| Compound | Space group | Functional | Result | lab value |
|---|---|---|---|---|
| niobium manganese phosphide NbMn4P2 | P42/mnm | r2SCAN meta-GGA | net spin moment 0.00 μ_B/atom | - |
| KAg2RhF6 | R-3 | r2SCAN meta-GGA | mean Bader basin volume V_Bader of K 18.5 Å^3; mean Bader basin volume V_Bader of Ag 21.2 Å^3; mean Bader basin volume V_Bader of Rh 11.8 Å^3; mean Bader basin volume V_Bader of F 13.7 Å^3 | - |
| ThGeS | I4/mmm | r2SCAN meta-GGA | imaginary dielectric function ε_2 (interband only) at 3 eV 12; imaginary dielectric function ε_2 (interband only) at 5 eV 12 | - |
| RhIr2Cu | C2/m | r2SCAN meta-GGA | mean net atomic charge of Rh from Bader analysis 0.06 e; mean net atomic charge of Ir from Bader analysis -0.19 e; mean net atomic charge of Cu from Bader analysis 0.32 e | - |
| scandium nickel telluride Sc5NiTe2 | Pbam | r2SCAN meta-GGA | atomic volume 22.0 Å3/atom | - |
| titanium niobium antimonide Ti5Nb5Sb6 | Amm2 | r2SCAN meta-GGA | mean net atomic charge of Ti from Bader analysis 1.03 e; mean net atomic charge of Nb from Bader analysis 0.59 e; mean net atomic charge of Sb from Bader analysis -1.35 e | - |
| yttrium magnesium antimonide Y6Mg23Sb | Fm-3m | r2SCAN meta-GGA | imaginary dielectric function ε_2 (interband only) at 0.5 eV 96; imaginary dielectric function ε_2 (interband only) at 0.75 eV 79; imaginary dielectric function ε_2 (interband only) at 1 eV 51; imaginary dielectric function ε_2 (interband only) at 1.25 eV 40; imaginary dielectric function ε_2 (interband only) at 1.5 eV 22; imaginary dielectric function ε_2 (interband only) at 2 eV 21 | - |
| Sr2AgSn3 | Pmm2 | r2SCAN meta-GGA | mean imaginary dielectric constant ε₂ due to interband transitions at wavelengths of 800 to 2500 nm 15 | - |
| Ba-Mg-Ag compound Ba2MgAg2 | P4/mbm | r2SCAN meta-GGA | Ag–Ag nearest-neighbor distance 2.88 Å; closest Ba–Ag contact distance 3.36 Å; closest Mg–Ag contact distance 3.40 Å | - |
| Y8P3S4 | C2/m | r2SCAN meta-GGA | absorption cross section per unit volume of a small sphere in water from 400 to 700 nm 27 μm²/μm³; absorption cross section per unit volume of a small sphere in water from 700 to 1350 nm 11 μm²/μm³ | - |
| AgBi2CuO2Se2 | P-4m2 | r2SCAN meta-GGA | atomic volume 18.2 Å3/atom | - |
| rubidium hexaiodopalladate(IV) (Rb2PdI6) | Fm-3m | r2SCAN+rVV10 | second-order elastic constant C11 21.9 GPa; second-order elastic constant C12 14.0 GPa; second-order elastic constant C44 10.1 GPa | - |
| ordered Hf2In0.5Ga0.5C | P-6m2 | r2SCAN meta-GGA | reflectance at 450 nm 46 %; reflectance at 550 nm 48 %; reflectance at 633 nm 52 %; reflectance at 650 nm 52 % | - |
| Ti-Rh-Cu-Zn compound TiRhCuZn | I-4m2 | r2SCAN meta-GGA | bare intraband plasma frequency ħω_p 2.03 eV; minimum unscreened ħω_p over polarizations 1.37 eV; lowest bulk plasmon energy 13.77 eV; α_s (opaque sample) 44 %; T_lum (film thickness 10 nm) 19 %; spectral width of the hyperbolic regime 0.00 eV | - |
| Rb2TlTeSe | P21/m | r2SCAN+rVV10 | atomic volume 38.3 Å3/atom | - |
| ordered SrIr2Sn0.5Ge1.5 | P-4m2 | r2SCAN meta-GGA | imaginary dielectric function ε_2 (interband only) at 0.5 eV 51; imaginary dielectric function ε_2 (interband only) at 0.75 eV 47; imaginary dielectric function ε_2 (interband only) at 1 eV 33; imaginary dielectric function ε_2 (interband only) at 1.25 eV 27; imaginary dielectric function ε_2 (interband only) at 1.5 eV 28; imaginary dielectric function ε_2 (interband only) at 2 eV 14 | - |
| Fe-Pt compound Fe5Pt3 | Cmmm | r2SCAN+SOC | anisotropy constant K 5.49 MJ/m³; magnetic anisotropy ΔE 0.74 meV per magnetic atom; anisotropy field 7.8 T; κ (magnetic hardness) 1.49; theoretical (BH)_max 620 kJ/m³; spin magnetization 1.77 T | - |
| BiGe2Te4 | Cmcm | r2SCAN+rVV10 | spectral width of the hyperbolic regime 0.00 eV; mean imaginary dielectric constant ε₂ due to interband transitions at wavelengths of 800 to 2500 nm 40 | - |
| KCdZnCl5 | C2/c | HSE06 hybrid DFT | calculated electronic band gap 4.91 eV | - |
| C6H6N4O8 | P-1 | r2SCAN+rVV10 | closest C–H contact distance 1.08 Å; closest O–N contact distance 1.22 Å; N–N nearest-neighbor distance 1.38 Å; closest C–O contact distance 1.41 Å | - |
| Ta4Ge2C | Pbam | r2SCAN meta-GGA | density of states at the Fermi energy 0.37 per eV per atom | - |
| lutetium carbodiimide (Lu2(CN2)3) | R32 | r2SCAN meta-GGA | mean net atomic charge of Lu from Bader analysis 2.19 e; mean net atomic charge of C from Bader analysis 1.84 e; mean net atomic charge of N from Bader analysis -1.65 e | - |
| chromic oxide (Cr2O3) | R-3c | r2SCAN+U | atomic volume 9.7 Å3/atom | volume 9.64 Å³/atom (diffraction) |
| lanthanum palladium rhodium oxide LaPd3Rh4O12 | Im-3 | r2SCAN meta-GGA | atomic volume 10.8 Å3/atom | - |